With DD-RSH-CAM, we obtain for CaAl2S4 in Imma a calculated E_g^dir − E_g (DD-RSH-CAM) of 0.00 eV.

With r2SCAN, we obtain for KNa2GdBr6 in R3 a bulk modulus of 17 GPa.

Calculations on Sr2CuInO3S in P4/nmm with PBEsol yield a density of 5.66 g cm⁻³ and an energy relative to competing phases of 66 meV per atom.

Calculations on Cu8Be15Ga8AlTe32 in P-4 with HSEsol yield an E_f of -0.4 eV/atom.

Calculations on Dy3Rh8Sb4 in Fm-3m with HSE06 (remark: 4f levels left out) yield a calculated E_g of 0.0 eV.

With HSE06, we obtain for Mg2SnGeN4 in Pmn21 a calculated E_g^dir of 2.73 eV and a calculated E_g (with SOC) of 2.73 eV.

Calculations on Zn3BeS4 in R3m with a hybrid's calculation of manganese's light (HSE06 ΔSCF on r²SCAN+U's structure, scaled to measurement) yield a Mn²⁺ emission energy of 2.03 eV.

Calculations on BeGeAsP in Cc with r²SCAN+rVV10 yield a bulk modulus of 86 GPa.

Calculations on Pb3ZrTi2O9 in Pmm2 with r2SCAN yield a calculated volume deformation potential a_V of the bandgap of 1.21 eV, a dE_g/dP of -17.1 meV per GPa and a calculated dE_g^dir/d ln V of 0.78 eV.

Calculations on Sc3MgIn(110) in I4mm with r²SCAN+rVV10 yield an E_surf of 1.3 J m⁻².

With r2SCAN, we obtain for Ca2PdSi(10-1) in P21/m an E_surf of 0.6 J m⁻².

Calculations on LaPr7Ni8Bi8 in F-43m with HSE06 yield a density of 9.31 g cm⁻³ and an energy relative to competing phases of 2 meV per atom.